Q: What does DFT-HSE06 give for potassium gallium fluoride (KGa2F7) (#65)?
A: The calculated band gap is 6.55 eV.

Task: estimate the DFT-PBEsol result for Sc5Ga3N8 (Pmmm).
Answer: energy of formation -1.29 eV/atom

Task: estimate the DFT-PBEsol result for Cd1 Mg3 Se1 Te3 (#156).
Answer: bulk modulus 39 GPa

Q: What does DFT-r2SCAN give for aluminum tantalum oxide (Al3TaO7) (#20)?
A: The mean electron mass is 1.15 m_e.

Q: What does DFT-r2SCAN give for RhCu2 intermetallic (#139)?
A: The energy of formation is 0.07 eV/atom.

When Sc2Si2O7 (C2/m) is measured, the volume is 11.47 Å³/atom (diffraction).
Q: What does PET-OMAD-S (machine-learned potential) give for thortveitite (Sc2Si2O7) (C2/m)?
A: The volume is 11.5 Å³/atom.

Q: What does DFT-PBEsol give for TaW2MoP4 (P-6m2)?
A: The volume is 14.5 Å³/atom.

Task: estimate the DFT-PBEsol result for ordered YSi0.75Ge0.25 (#8).
Answer: density of states within about 0.2 eV of the Fermi level 0.511 states/eV per atom